DFT results

N2 Sn1 Sr1 [I-42d, No. 122], on the lattice of CaSnN2 / SOGGA (remark: without LO-TO splitting) / maximum zone-center phonon frequency (no LO-TO splitting): 733 cm^-1
TaIr5 [C2/m] / DFT (r2SCAN) (remark: without LO-TO splitting) / maximum zone-center phonon frequency (no LO-TO splitting): 175 cm^-1
TaV3CN3 [P4mm] / PET-OMat-S (machine-learned potential) (remark: without LO-TO splitting) / maximum zone-center phonon frequency (no LO-TO splitting): 657 cm^-1
Ge1 Si4 Sn3 [Cmm2, No. 35], +3% biaxial strain in the (001) plane / DFT-PBEsol (remark: without LO-TO splitting) / maximum zone-center phonon frequency (no LO-TO splitting): 392 cm^-1
Ag2 K1 [Imma, No. 74] / HISS (remark: without LO-TO splitting) / maximum zone-center phonon frequency (no LO-TO splitting): 131 cm^-1
H1 In1 S2 [R3m, No. 160] / PBEsol+D3(BJ) (remark: without LO-TO splitting) / maximum zone-center phonon frequency (no LO-TO splitting): 871 cm^-1
3R β-CuCNS / DFT (r2SCAN) (remark: without LO-TO splitting) / maximum zone-center phonon frequency (no LO-TO splitting): 2200 cm^-1 [experiment: highest zone-centre phonon = 2173 cm⁻¹ (3-layer polytype, powder, Raman)]
Al4 S2 Se1 Te1 [R3m, No. 160], at 4 GPa / HSE06+D3(BJ) (remark: without LO-TO splitting) / maximum zone-center phonon frequency (no LO-TO splitting): 510 cm^-1